In experiments on unstrained InP (zinc blende, F-43m), the highest zone-centre phonon is 305 cm⁻¹ (single crystal, 300 K, Raman scattering). DFT (r2SCAN) predicts that wurtzite InP (space group P63mc) (+1.5% uniaxial strain along [1-100]) (remark: without LO-TO splitting) has a maximum zone-center phonon frequency (no LO-TO splitting) of 330 1/cm. DFT (r2SCAN) predicts that Ta5Mo (space group P4/mmm) (remark: without LO-TO splitting) has a maximum zone-center phonon frequency (no LO-TO splitting) of 208 1/cm. rigid-ion Morse (force field) gives Li2SnO3 (space group Cmmm) (uniaxially strained by +2.4% along [100]) (remark: without LO-TO splitting) a maximum zone-center phonon frequency (no LO-TO splitting) of 754 1/cm. DFT (r2SCAN) predicts that K2Te5 (space group C2/m) (remark: without LO-TO splitting) has a maximum zone-center phonon frequency (no LO-TO splitting) of 165 1/cm. rVV10 gives ZrSn2SSe5 (space group P3m1) (remark: without LO-TO splitting) a maximum zone-center phonon frequency (no LO-TO splitting) of 292 1/cm. DFT (PBEsol) gives Pt2AuIn (space group P4/mmm) (remark: without LO-TO splitting) a maximum zone-center phonon frequency (no LO-TO splitting) of 174 1/cm. PET-MAD-S 1.6 (machine-learned potential) predicts that Sr4SeS2Te (space group Pmmm) (remark: without LO-TO splitting) has a maximum zone-center phonon frequency (no LO-TO splitting) of 227 1/cm. DFT (r2SCAN) gives AgSbO2 (space group C2/c) (remark: without LO-TO splitting) a maximum zone-center phonon frequency (no LO-TO splitting) of 640 1/cm. DFT (PBEsol) gives Nb5Fe (space group Cmmm) (remark: without LO-TO splitting) a maximum zone-center phonon frequency (no LO-TO splitting) of 241 1/cm. DFT (r2SCAN) gives K2UO4 (space group I4/mmm) (remark: without LO-TO splitting) a maximum zone-center phonon frequency (no LO-TO splitting) of 689 1/cm. DFT (PBEsol) predicts that In5NP2As2 (space group R3m) (remark: without LO-TO splitting) has a maximum zone-center phonon frequency (no LO-TO splitting) of 494 1/cm. PET-OMat-S (machine-learned potential) predicts that Sc2Ni2Sn (space group Cmmm) (remark: without LO-TO splitting) has a maximum zone-center phonon frequency (no LO-TO splitting) of 233 1/cm. DFT (PBEsol) gives BaRuNiAs2 (space group I-4m2) (remark: without LO-TO splitting) a maximum zone-center phonon frequency (no LO-TO splitting) of 285 1/cm. DFT-LDA gives Rb2NaP (space group P63/mmc) ((0001)-plane biaxial strain: +0.75%) (remark: without LO-TO splitting) a maximum zone-center phonon frequency (no LO-TO splitting) of 178 1/cm. DFT (r2SCAN) gives Cs2K2BeBi2 (space group R-3m) (remark: without LO-TO splitting) a maximum zone-center phonon frequency (no LO-TO splitting) of 666 1/cm. DFT (r2SCAN) gives LaLuCu2O2Te2 (space group P4mm) (remark: without LO-TO splitting) a maximum zone-center phonon frequency (no LO-TO splitting) of 454 1/cm.